crystal	space group	case	method	remark	formation energy [eV per atom]	experiment
dicalcium nitride hydride	P-3m1, no. 164	-	MACE-MPA-0 (machine-learned potential)	-	-0.77	-
TiGaSb	Fdd2, no. 43	-	PET-OMat-S (machine-learned potential)	-	-0.33	-
Ta2Nb2C3	R3m, no. 160	-	r2SCAN meta-GGA	doubtful: it includes the strain energy of another functional's geometry	-0.67	-
Hf2ZrSSe5	Cm, no. 8	-	r2SCAN+rVV10	doubtful: it includes the strain energy of another functional's geometry	-1.61	-
Mo3Te4Se2	-	two-dimensional crystal	DFT (PBE)	-	-0.40	-
InTe	P63/mmc	-	PBE+D2	doubtful: it includes the strain energy of another functional's geometry	-0.07	InTe (I4/mcm): formation enthalpy -71.2 kJ/mol (298.15 K, direct synthesis in a calorimetric bomb)
ZnGePAs	R3m, no. 160	-	PET-OMat-S (machine-learned potential)	-	-0.08	-
TlNaF2	R-3m, no. 166	-	DFT (PBEsol)	-	-2.15	-
SnGeSe4	P2/m, no. 10	-	PBE+D3(BJ)	-	-0.25	-
Re3MoTe8	Pm	-	PBE+D3(BJ)	-	-0.04	-
MnFe2	P-3m1, no. 164	-	DFT (PBEsol)	doubtful: it includes the strain energy of another functional's geometry	0.09	-
RhCu3	Cmmm	-	DFT (PBEsol)	-	0.04	-
In3Al3As2PBi3	Cm, no. 8	-	DFT (PBE)	-	-0.12	-
CaInAl2As	P3m1, no. 156	-	PET-OMat-S (machine-learned potential)	-	-0.25	-
Si3Ge2Sn	P3m1, no. 156	-	PET-OMat-S (machine-learned potential)	-	0.10	-
Al5CuNi4	C2/m	-	SevenNet-0 (machine-learned potential)	-	-0.57	-
GaAlNAs	P3m1	-	DFT-LDA	doubtful: it includes the strain energy of another functional's geometry	-0.34	-
NbSi2C3	P3m1, no. 156	-	PET-MAD-S 1.6 (machine-learned potential)	-	-0.11	-
CoSnCl6	R3, no. 146	-	rev-vdW-DF2	-	-0.93	-
Sn3Si2CGe4	Imm2, no. 44	-	r2SCAN meta-GGA	doubtful: it includes the strain energy of another functional's geometry	0.19	-
YSc3B8	P6/mmm, no. 191	-	MACE-MPA-0 (machine-learned potential)	-	-0.76	-
alpha-trilithium nitride	-	-	PBE+D3	doubtful: it includes the strain energy of another functional's geometry	-0.48	formation enthalpy -164.56 kJ/mol (298 K)
Ga3BP4	P-43m, no. 215	-	r2SCAN meta-GGA	doubtful: it includes the strain energy of another functional's geometry	-0.37	-
Ti4InC2Sb	P-6m2, no. 187	-	PET-MAD-S 1.6 (machine-learned potential)	-	-0.83	-